Al3AsSb2 (space group P3m1), -2% biaxial strain in the (10-10) plane by DFT-PBEsol → lowest zone-center optical phonon frequency (negative if imaginary) 40.19 cm-1
GeWO5 (space group I4mm), at 20 GPa by DFT-HSE06 → calculated E_g 3.4 eV
LiLaSb2 (space group P4/nmm), (001)-plane biaxial strain: -2.25% by DFT-PBEsol → E_strain 8.334 meV/atom, average in-plane normal stress (+ tensile, − compressive) -2.644 GPa
KNbO3 (space group Amm2), +1.5% shear strain between [001] and [010] by revPBE → calculated E_g 2.2 eV
MnS (space group R-3m), +0.8% uniaxial strain along [0001] by WC → largest local magnetic moment (spin contribution) 4.107 Bohr magnetons, E_strain 0.319 meV/atom, uniaxial stress (tension positive) 0.806 GPa; vs experiment: unstrained MnS (α, Fm-3m): ordered moment 5 μB (for Mn, low temperature, neutron diffraction)
Sr2InVO6 (space group Fm-3m) by DFT-r2SCAN → calculated E_g 2.0 eV
rhombohedral CrBr3 by rev-vdW-DF2 → mean atomic volume 26 Å^3/atom; vs experiment: volume 25.74 Å³/atom (diffraction)
HfZrCr4N6 (space group P3m1) by rSCAN → calculated E_g 0.0 eV
CsCl-type PdAl, (110)-plane biaxial strain: +1%, cell clamped out of plane by MACE-MPA-0 (machine-learned potential) → E_strain 2.880 meV/atom, average in-plane normal stress (+ tensile, − compressive) 3.107 GPa
AlTaO4 (space group C2/m), +1.5% biaxial strain in the (001) plane by DFT-PBE → longest O–neighbour distance in the first coordination sphere 2.175 angstrom, strain component in the direction normal to (001) -0.846 %
β-brass (CuZn) by MACE-MPA-0 (machine-learned potential) → mean atomic volume 13 Å^3/atom; vs experiment: volume 12.77 Å³/atom (diffraction)
AgCuAl6 (space group P4/mmm), (001)-plane biaxial strain: +1.6%, cell clamped out of plane by DFT (LDA) → calculated E_g 0.0 eV
alpha-BeSO4 by DFT-PBEsol → electron band mass 0.61 mₑ
VNbC2 (space group R-3m) by PET-MAD-S 1.6 (machine-learned potential) → mean atomic volume 10 Å^3/atom
NbWMo2Se8 (space group Pmm2), +3% biaxial strain in the (010) plane, other dimensions held by PBE+D3(BJ) → average nearest-neighbor distance ⟨d_NN⟩ 2.557 angstrom, minimum first-shell coordination distance d_min of W 2.553 angstrom, longest W–neighbour distance in the first coordination sphere 2.560 angstrom
RuPtCuAl3 (space group Pmmm) by DFT-PBE → DOS within ~0.2 eV of E_F 0.361 states/eV per atom